Q: What does DFT-HSE06 give for PdSeO3 (palladium(II) selenite) (Pnma, #62)?
A: The calculated direct band gap is 3.15 eV and the calculated band gap with SOC is 2.80 eV.
In experiments on PdSeO3 (P21/m), the optical gap is 2.71 eV (nanostructure, 2 layers, UV-vis absorption).

Task: estimate the DFT-HSE06 result for Tl4Sb2O5 (Cm).
Answer: calculated direct band gap 2.89 eV, calculated band gap with SOC 2.29 eV and calculated spin-orbit-corrected direct band-gap energy 2.75 eV

Q: What does r2SCAN+rVV10 give for C15H6BrF4N (P-1)?
A: The calculated direct band gap is 2.26 eV.

Task: estimate the DFT-HSE06 result for copper magnesium chloride (CuMg3Cl8) (C2/m, #12).
Answer: calculated direct band gap 2.78 eV

Task: estimate the DFT-HSE06 result for niobium oxide (Nb4O5) (P4_2/nmc, #137).
Answer: calculated direct band gap 0.90 eV

Task: estimate the DFT-HSE06 result for cesium protactinium iodide (CsPaI6) (R-3m, #166).
Answer: calculated direct band gap 2.22 eV, calculated band gap with SOC 2.02 eV and calculated spin-orbit-corrected direct band-gap energy 2.04 eV

Task: estimate the DFT-HSE06 result for Al2SnO4 (Ama2).
Answer: calculated direct band gap 4.73 eV, calculated band gap with SOC 4.66 eV and calculated spin-orbit-corrected direct band-gap energy 4.72 eV

Task: estimate the DFT-HSE06 result for cesium manganese tin bromide (Cs3Mn2SnBr9) (P-3m1, #164).
Answer: calculated direct band gap 3.40 eV and calculated band gap with SOC 2.88 eV

Task: estimate the DFT-HSE06 result for CuPSe3 (C2/m, #12).
Answer: calculated direct band gap 1.02 eV

Task: estimate the DFT-HSE06 result for cesium scandium uranium sulfide (Cs3Sc2US6) (C2/m, #12).
Answer: calculated direct band gap 0.55 eV

Task: estimate the GW (G0W0 from r2SCAN) result for zinc indium tin phosphide (ZnIn2SnP4) (I-42m, #121).
Answer: calculated direct band gap 1.47 eV, Z(VBM) 0.76, quasiparticle weight at the conduction band minimum 0.78, calculated band gap with SOC 1.45 eV and calculated spin-orbit-corrected direct band-gap energy 1.45 eV

Task: estimate the DFT-HSE06 result for K2Ti2O3Se2 (C2/m, #12).
Answer: calculated direct band gap 2.54 eV and calculated band gap with SOC 2.38 eV